First-principles data

RPBE predicts that ZrW2O8 (P213) has an elastic stiffness c33 of 121 GPa, an elastic stiffness c44 of 28.0 GPa and an elastic stiffness c66 of 28.0 GPa. In experiments on it, the C44 is 29.4 GPa (0 K, resonant ultrasound).

HSEsol gives andradite (Ca3Fe2Si3O12) a bulk modulus of 162 GPa. In the lab, it shows a bulk modulus of 157 GPa (andradite garnet, adiabatic).

AM05 gives Na2Ti2As2O (I4/mmm) a length of lattice vector a of 4.024 Å and a lattice parameter c of 15.305 Å. Experiment gives it a = 4.07, c = 15.288 Å.

PET-OMATPES (a learned potential that was trained on r2SCAN), at its own relaxed structure and not DFT's predicts that orthorhombic antimony triselenide (Pnma) has an enthalpy of formation of -0.3 eV/atom. Experimentally, Sb2Se3 (Pnma) has a formation enthalpy of -127.7 kJ/mol (298 K).